Computed values

At the HSE06 level, a defect pair of a magnesium vacancy and interstitial hydrogen (V_{Mg}–H_{i}) in MgO (magnesium oxide) shows a magnetic moment (q = +1) of 2 μB, a magnetic moment (q = 0) of 1 μB, a magnetic moment (q = -1) of 0 μB and a magnetic moment (q = -3) of 0 μB.
At the r2SCAN level, a (0 1 0) slab of P14Sr3 (P21/c) (terminated by a half layer of SrP2, with P beneath) shows a γ_surf of 0.42 J/m2.
According to r2SCAN, PdTe (palladium monotelluride) (R3m) has a V/N of 22.7 Å³ per atom. Measurements on PdTe (P63/mmc) find a volume of 21.17 Å³/atom (diffraction).
According to r2SCAN, a (1 1 0) slab of L12 AlCu3 (terminated by a half layer of CuAl, with 2 Cu beneath) has a vertical relaxation of surface aluminum (negative towards the centre of the slab) of -0.12 Å and a vertical relaxation of surface copper (negative towards the centre of the slab) of -0.15 Å.
According to r2SCAN, O17V9 (P-1) has a V/N of 9.9 Å³ per atom. As measured, it has a volume of 9.96 Å³/atom (diffraction).
At the HSE06 level, Fe migration by the interstitial mechanism in WS2 (P63/mmc) (bulk 2H, charge 0, unpaired electrons: 2) shows a (0 0 1) in-plane migration barrier of 0.53 eV.
At the r2SCAN level, a (1 0 0) slab of Cr2NiSe4 (C2/m) (terminated by a half layer of Ni, with Se beneath) shows a γ_surf of 0.62 J/m2.
At the r2SCAN with HSE06 band edges level, an oxygen vacancy (VO) in Ag2CaO4 (I41/a) shows a double donor level (2+/+) above E_v of 0.72 eV, a double donor level (2+/+) below E_c of 1.76 eV, a donor level (+/0) above E_v of 1.29 eV, a donor level (+/0) below E_c of 1.19 eV, an acceptor level (0/-) above E_v of 2.28 eV and an acceptor level (0/-) below E_c of 0.20 eV.
At the r2SCAN with HSE06 band edges level, a cobalt substitutional on lutetium (CoLu) in Lu2Ge2O7 (lutetium pyrogermanate) (P-1) (site 2i at 0.23 0.45 0.24) (remark: further charges may be stable) shows a ZPL (e⁻ capture at q = 0) of 3.07 eV, a lattice reorganization energy λ (e⁻ capture, initial q = 0) of 0.95 eV, an avg. phonon energy (e⁻ capture at q = 0) of 73 meV, a lower limit on the Huang–Rhys factor for electron capture by a center of charge 0 of 13.0, a classical electron capture barrier for charge state 0 of 1.19 eV and a peak emission energy E_em for electron capture at charge 0 (if radiative) of 2.12 eV.
At the HSE06 level, a (1 0 1) slab of Ba3In2P4 (C2/c) (In-terminated, with P beneath, from the bulk band edges) shows an ionisation energy of 3.78 eV.
According to r2SCAN, the (11-1) surface of PdSeO4 (C2/c) (ending in SeO2 over O) has a vertical relaxation of surface selenium (negative towards the centre of the slab) of -0.16 Å.
At the r2SCAN level, the (100) surface of Zr2Si (I4/mcm) (ending in Zr over Si) shows a γ_surf of 2.55 J/m2.
According to HSE06, a defect pair of a chlorine substitutional on oxygen and interstitial hydrogen (Cl_{O}–H_{i}) in cuprite cuprous oxide has a double donor level (2+/+) above E_v of 0.17 eV, a double donor level (2+/+) below E_c of 1.86 eV, a donor level (+/0) above E_v of 0.39 eV, a donor level (+/0) below E_c of 1.64 eV, an acceptor level (0/-) above E_v of 1.72 eV and an acceptor level (0/-) below E_c of 0.31 eV.
At the r2SCAN+rVV10 level, Ca2Ni (C2/m) shows a net magnetic moment μ of 0.06 μB per atom.
According to HSE06, a defect pair of a scandium substitutional on hafnium and a zirconium substitutional on hafnium (ScHf–ZrHf) in baddeleyite-type hafnium oxide (remark: the host may rearrange around Sc_Hf(+1)) has an association energy (isolated defects minus complex) for (Sc_{Hf}–Zr_{Hf})[+] from Sc_{Hf}[+] + Zr_{Hf}[0] of 0.01 eV.
At the HSE06 level, a (1 1 -2) slab of GeLiO5Ta (C2/c) (O-terminated, with O and Li beneath, from the bulk band edges) shows an ionisation energy of 8.75 eV.